La2Cu3GaGe4 (P-4m2, tetragonal), neutral antisite gallium on the germanium sublattice (site 2 of 3), 30-atom cell, from the pure elements; HSE06 (remark: doubtful: it includes the strain energy of another functional's geometry); defect formation enthalpy ΔH_f: -0.08 eV
RbLiSnBr6 (P312, trigonal); HSE06; enthalpy of formation: -1.27 eV atom⁻¹
Ti2Nb3Ru5, (100) film, about 13 Å thick ({211} on the underlying cubic axes), with Co for the outermost Ru; r2SCAN; density of states within about 0.2 eV of the Fermi energy: 0.599 states/eV per atom
CaRuO3 (calcium ruthenium trioxide) (P6322, hexagonal), sodium at the calcium position, 1 in 6; AM05; density of states within about 0.4 eV of the Fermi energy: 0.559 states/eV per atom
BaCaFeN2 (C2/m), (010) surface, 9.9 Å film; HSE06 (remark: not the ground state; doubtful: it includes the strain energy of another functional's geometry); surface formation energy: 0.66 J/m2
t-lanthanum vanadate, tungsten at the vanadium position, 1 in 6; HSE06; calculated largest gap near E_F: 4.403 eV; calculated energy of the lowest unoccupied state relative to the highest occupied state: 0.000 eV; vs experiment: undoped LaVO4 (monoclinic monazite, P21/c): band gap = 3.4 eV (powder, 300 K, diffuse reflectance)
BaAuSb (P63/mmc, hexagonal); HSEsol (remark: doubtful); calculated largest gap near E_F: 0.257 eV; calculated energy of the lowest unoccupied state relative to the highest occupied state: 0.257 eV
SrScCuSeTe2 (Cmcm, orthorhombic), (110) face, 7.9 Å film; HSE06; ⟨d_NN⟩: 2.607 Å; film thickness (nucleus to nucleus): 7.314 Å; separation of the closest pair of atoms: 2.355 Å
Na4AgI5 (R-3m, rhombohedral), (11-20) face, 4.5 Å film; HSE12; calculated direct gap E_g,dir: 4.202 eV
In5NP2As2 (Cm, monoclinic), (010) face, 4.1 Å film; HSE06; calculated direct gap E_g,dir: 2.405 eV
Au4Cu5Zn, (100) slab, about 13 Å thick (on the ordered crystal's own axes), with Hg for the outermost Au; PBEsol; workfunction: 4.41 eV
rhombohedral Ba2BiTaO6, cobalt at the bismuth position, 1 in 4; r2SCAN; length of lattice vector a: 5.993 Å; lattice parameter c: 14.60 Å; average distance from the dopant site to its 6 nearest neighbors: 2.209 Å; change in cell volume per atom: -4.074 %